Simulation summary

Ni₃Pt₃Fe₂ (P4̄m2, #115), neutral Ni-site vacancy (next to 4 Fe, 4 Ni and 4 Pt), supercell size: 32 atoms, reference: pure elements
functional: PBE
formation energy: 1.57 eV

(100)-oriented Pb₃SSeTe surface (I4mm, #107), film 8.7 angstroms in thickness
functional: PBE
calculated band gap: 0.73 eV

ordered Mg₀.₈Zn₀.₂O (Immm, #71)
functional: r2SCAN
volume: 9.4 Å³/atom

GeSi5N8 (Pm), neutral Si interstitial, 28-atom cell
functional: WC
calculated widest gap near the Fermi level: 1.504 eV
calculated gap between filled and empty levels: 1.504 eV

(100)-oriented Ga₃PAs₂ surface (Imm2, #44), film 7.9 angstroms in thickness
functional: PET-OMat-S (machine-learned potential)
surface energy: 0.60 J/m2

Al₄GaP₂Sb₃ (Cm, #8), Te substitutional on P (site 1 of 2), 1 of 6 replaced
functional: MS2
calculated widest gap near the Fermi level: 0.569 eV
calculated gap between filled and empty levels: 0.000 eV

Ta2WMo (Immm), (010) surface, 9.2 Å film
functional: WC
work function: 4.80 eV

ordered Mg₀.₅Cd₀.₅ (P3m1, #156), In substitutional on Cd (site 2 of 3), 16.7% In doping, +1.5% biaxial strain in the (0001) plane
functional: r2SCAN
density of states within about 0.4 eV of the Fermi level: 0.365 states/eV per atom

(100)-oriented ordered Sn₀.₂₅Si₀.₂₅Ge₀.₅ surface (Pmn2₁, #31), 10.3 Å film with H-terminated surfaces
functional: PBE
electron affinity: 3.56 eV

Si₃Ge₂Sn (Cm, #8)
functional: PBE
formation energy: 0.10 eV/atom

SnGe (Pmma), (001) surface, 6.3 Å film, hydrogen-capped
functional: RPBE
ionization energy: 4.89 eV

Zr₂YLaO₇ (Imma, #74)
functional: LAK
mean electron effective mass: 0.86 m_e

TiLiO₂ (P4/mmm, #123), N substitutional on O (next to 4 Li and 2 Ti), 1 of 16 replaced
functional: SevenNet-l3i5 (machine-learned potential)
substitution energy: 2.90 eV

ordered Ge₀.₅Si₀.₅O₂ (Cc, #9)
functional: PBE
shortest distance between two atoms: 1.625 Å

4H-CdI2 (P63mc), sheet, 2 layers
functional: HSE06@PBE
calculated band gap: 3.20 eV
measured: bulk CdI2 (P63mc): band gap 3.47 eV (an indirect gap, at an unstated temperature, from the absorption edge)

(010)-oriented zirconium dioxide surface (Pnma, #62), film 6.0 angstroms in thickness
functional: r2SCAN
remark: doubtful: it includes the strain energy of another functional's geometry
surface energy: 0.56 J/m2
measured: ZrO2 (monoclinic, P21/c): mean surface energy 1.9 J/m² (surface enthalpy, derived from calorimetric data)

cubic sodium selenoantimonate
functional: PBE
density: 3.883 g/cm³
mean distance to the nearest neighbour: 2.739 Å
lattice constant a: 7.567 Å
mean distance from Se to its nearest neighbour: 2.518 Å
measured: a = 7.48 Å (powder XRD)

(100)-oriented potassium trisulfide surface (Cmc2₁, #36), film 7.3 angstroms in thickness
functional: PBE
mean distance to the nearest neighbour: 2.512 Å
distance between the film's outermost nuclei: 6.697 Å
shortest distance between two atoms: 2.084 Å

(112̄0)-oriented CoMn surface (P6̄m2, #187), film 6.1 angstroms in thickness
functional: r2SCAN
remark: doubtful
surface energy: 3.71 J/m2

ordered WGe₀.₂₅Si₁.₇₅ (Amm2, #38), neutral W-site vacancy (next to 3 Ge and 7 Si), supercell size: 36 atoms, reference: pure elements
functional: PET-MAD-S 1.6 (machine-learned potential)
formation energy: 2.78 eV

WMoSi4 (P2), neutral W vacancy (site 1 of 3), 36-atom cell, from the pure elements
functional: PBE
formation energy: 2.26 eV

Ga₄In₂Se₃S₃, two-dimensional (2D) nanosheet
functional: HSE06
remark: doubtful
ionization energy: 6.53 eV

Rb2SnBr3Cl3 (Fmm2)
functional: HSE06
remark: doubtful
calculated widest gap near the Fermi level: 2.847 eV
measured: Rb2SnBr3Cl3 (alloy, Fm-3m): optical gap 3.14 eV (diffuse reflectance)

Ni (Fm-3m), (311) surface, 8.3 Å film
functional: LDA
density of states within about 0.2 eV of the Fermi level: 1.697 states/eV per atom
spin polarisation near the Fermi level: -75.76 %
largest spin moment on one atom: 0.682 μB